PbGeCTe (P3m1)
functional: DFT-LDA
D(E) averaged from about 0.2 eV below to about 0.2 eV above E$_F$: 0.231 states/eV per atom
mean carrier speed at the Fermi energy: 12.53 10⁵ m/s

LiAlH$_4$ (P$\bar{4}$3m), under biaxial strain of +0.75% in the (110) plane
functional: DFT (PBE)
average volume per atom: 11 Å3/atom
expt.: unstrained LiAlH4 (P21/c): volume 11.47 Å³/atom (diffraction)